DFT results

PBEsol+D3(BJ) run on wurtzite cadmium(II) telluride in No. 186, (10-10) facet, t_film = 8.1 Å finished: electron affinity = 4.07 eV; vs observed: CdTe (F-43m): electron affinity 4.28 eV (p-type)
PBE run on tetragonal Rb2ClBr in No. 123, (110) facet, t_film = 11.6 Å finished: electron affinity = 1.52 eV
PBEsol run on monoclinic ScInO3 in No. 12, (100) facet, t_film = 23.0 Å finished: electron affinity = 4.11 eV
r²SCAN run on rhombohedral GaIn4As5 in No. 160, (11-20) facet, t_film = 4.2 Å finished: electron affinity = 3.53 eV
HSE06@PBE run on trigonal GaInN2 in No. 156, (11-20) facet, t_film = 6.7 Å finished: electron affinity = 4.39 eV
PBE run on trigonal GeSi5 in No. 156, (11-20) facet, H-passivated thin film, t = 7.8 Å finished: electron affinity = 3.44 eV
WC run on Bi2Sb2S3Te3, 2D sheet (remark: doubtful) finished: electron affinity = 5.08 eV
PBE+D3(BJ) run on monoclinic W2Se3Te in No. 12, 2D sheet, 1L (remark: doubtful) finished: electron affinity = 3.26 eV
revPBE run on hexagonal La2O3 in P-3m1, (0001) surface, 12.4 Å film finished: electron affinity = 1.18 eV; vs observed: La2O3 (P-3m1): electron affinity 1.9 eV
SCAN run on Al6C3SeS2, (10-10) surface slab, ~10 Å thick ({11-20} of the parent hexagonal lattice), outermost Al replaced by In finished: electron affinity = 3.54 eV
PBEsol run on orthorhombic SnGeO4 in No. 65, (010) facet, t_film = 6.6 Å finished: electron affinity = 6.38 eV
PBEsol run on tetragonal yttrium oxide iodide in No. 129, 2D sheet, 1L finished: electron affinity = 2.81 eV
HSE06@PBE run on GaCl2 in Pnna, (001) surface, 14.2 Å film finished: electron affinity = 2.94 eV
r²SCAN+rVV10 run on hexagonal gallium mononitride, (10-10) facet, t_film = 5.5 Å finished: electron affinity = 3.75 eV; vs observed: electron affinity 4.06 eV ((10-10) face, scanning tunnelling spectroscopy in vacuum)
HSE06 run on rhombohedral Al2CTe in No. 160, (11-20) facet, t_film = 5.4 Å (remark: doubtful: the step to a band edge, which was taken from another method's bands, may not hold here) finished: electron affinity = 3.99 eV
HSE06@PBE run on rutile tin(IV) oxide, (100) facet, t_film = 11.9 Å finished: electron affinity = 6.40 eV; vs observed: SnO2 (P42/mnm): electron affinity 4.9 eV
PBEsol run on stannic selenide, 2D sheet finished: electron affinity = 5.15 eV
r²SCAN run on ZrHf2S5Te, 2D sheet finished: electron affinity = 5.02 eV
r²SCAN run on trigonal Cd2HgS2Se in No. 156, (11-20) facet, t_film = 6.4 Å finished: electron affinity = 4.29 eV
PBE run on orthorhombic AlSc2N3 in No. 71, (010) facet, t_film = 8.9 Å finished: electron affinity = 3.14 eV
PBEsol run on trigonal ZnMgO2 in No. 156, (11-20) facet, t_film = 4.9 Å finished: electron affinity = 3.63 eV
r²SCAN run on rhombohedral Sn2SSe in No. 166, (11-20) facet, t_film = 8.4 Å finished: electron affinity = 3.63 eV
PBE run on PbFCl-type SrFBr, (100) facet, t_film = 6.3 Å finished: electron affinity = 1.86 eV
PBEsol run on NbNO in I41md, (110) surface, 5.6 Å film finished: electron affinity = 4.58 eV